Computed values

FeSeO (#14) (under 5 GPa pressure) was studied in SOGGA, where its calculated band gap Eg equals 0.37 eV.
Within GW (G0W0 from PBEsol), Sb₂OS₂ (#12) is found to have a calculated band gap Eg of 1.81 eV.
Within r²SCAN, β-WB (Cmcm) (+2.4% biaxial strain in the (001) plane, other dimensions held) is found to have a calculated band gap Eg of 0.00 eV. Experiment gives unstrained WB (Cmcm) a band gap of 0 eV (a metal, no gap).
AuCu3-type Ga₃Sc was studied in r2SCAN-L, where its calculated band gap Eg equals 0.00 eV. Experimentally, it has a band gap of 0 eV (a metal, no gap).
NiCo₃ (#187) ((0001) plane strained biaxially by +1%, remaining dimensions unchanged) was studied in LDA, where its calculated band gap Eg equals 0.00 eV.
Within GW (G0W0 from PBEsol), C₈H₆Se₂ (#14) (in the C₈H₆S₂ lattice) is found to have a calculated band gap Eg of 3.73 eV.
Within HSE06, SnY₄Mg₃ (#166) (under uniaxial strain of -0.8% in the [112̄0] direction) is found to have a calculated band gap Eg of 0.00 eV.
CuAu (#221) was studied in HSE06, where its calculated band gap Eg equals 0.00 eV.